Ti<sub>2</sub>InGe (space group No. 194) / PBEsol / resistivity ρ at 300 K: 46.8 μΩ cm
CoTe (space group No. 194) / r²SCAN / resistivity ρ at 300 K: 20.7 μΩ cm
L12 Ni<sub>3</sub>Ge, under an applied pressure of 4 GPa / PBEsol (remark: doubtful) / resistivity ρ at 300 K: 34.5 μΩ cm
MoP (space group No. 187), +1.5% strain along [1-100], no Poisson relaxation / PBEsol / resistivity ρ at 300 K: 10.7 μΩ cm
CoCuAl<sub>3</sub> (space group No. 156) / PBEsol / resistivity ρ at 300 K: 6.6 μΩ cm
Ir / r²SCAN / resistivity ρ at 300 K: 4.7 μΩ cm [lab value: resistivity = 4.7 μΩ cm (fcc, 298 K)]
V (space group Im-3m), at 12 GPa / PBEsol (remark: doubtful) / resistivity ρ at 300 K: 19.8 μΩ cm [lab value: V (Im-3m) at ambient pressure: resistivity = 19.9 μΩ cm (295 K, ideal, residual resistivity subtracted)]
B2 CoGa (space group No. 221) / r²SCAN / resistivity ρ at 300 K: 6.6 μΩ cm
gamma-ZrH, under +1.5% shear between [001] and [100] / PBEsol / resistivity ρ at 300 K: 26.1 μΩ cm
Pd (space group Fm-3m), at 20 GPa / PBEsol / resistivity ρ at 300 K: 5.9 μΩ cm [lab value: Pd (Fm-3m) at ambient pressure: resistivity = 11 μΩ cm (bulk)]
Cu (space group Fm-3m) / r²SCAN / resistivity ρ at 300 K: 1.7 μΩ cm [lab value: resistivity = 1.75 μΩ cm (not hard-drawn)]
WMoN (space group No. 160) / PBEsol / resistivity ρ at 300 K: 31.8 μΩ cm
PtCoO2 (space group R-3m), +3% biaxial strain in the (0001) plane / PBEsol / resistivity ρ at 300 K: 4.4 μΩ cm [lab value: unstrained PtCoO2 (delafossite 3R, R-3m): resistivity = 1.8 μΩ cm (single crystal, in the basal plane, 295 K, electrical transport)]
Be (space group No. 194) / r²SCAN / resistivity ρ at 300 K: 3.2 μΩ cm [lab value: resistivity = 4 μΩ cm (298 K, conductivity)]
face-centered cubic K / r²SCAN / resistivity ρ at 300 K: 3.2 μΩ cm [lab value: K (Im-3m): resistivity = 7.14 μΩ cm (298 K)]
B2 CoAl, +0.75% isotropic strain within the (111) plane / PBEsol / resistivity ρ at 300 K: 3.9 μΩ cm [lab value: unstrained CoAl (Pm-3m): resistivity = 16.6 μΩ cm]
TaHf<sub>2</sub>N<sub>3</sub> (space group No. 187) / r²SCAN / resistivity ρ at 300 K: 54.9 μΩ cm
IrCuAl<sub>3</sub> (space group No. 156) / PBEsol / resistivity ρ at 300 K: 7.6 μΩ cm
NbWAl6 (space group Cmmm) / r²SCAN / resistivity ρ at 300 K: 47.7 μΩ cm
ZrWAlC (space group No. 186) / PBEsol / resistivity ρ at 300 K: 33.7 μΩ cm
TiMoN (space group No. 160), at the lattice parameters of TiMoC / PBEsol / resistivity ρ at 300 K: 31.2 μΩ cm
hexagonal NiS, -2.4% uniaxial strain parallel to [1-100] / PBEsol / resistivity ρ at 300 K: 40.1 μΩ cm
β-WB / PBEsol / resistivity ρ at 300 K: 13.3 μΩ cm [lab value: resistivity = 25 μΩ cm (β, orthorhombic Bf CrB-type)]
hcp Y, -0.75% isotropic strain within the (11-20) plane / PBEsol / resistivity ρ at 300 K: 50.0 μΩ cm [lab value: unstrained Y (P63/mmc): resistivity = 58.5 μΩ cm (295 K, residual resistivity subtracted)]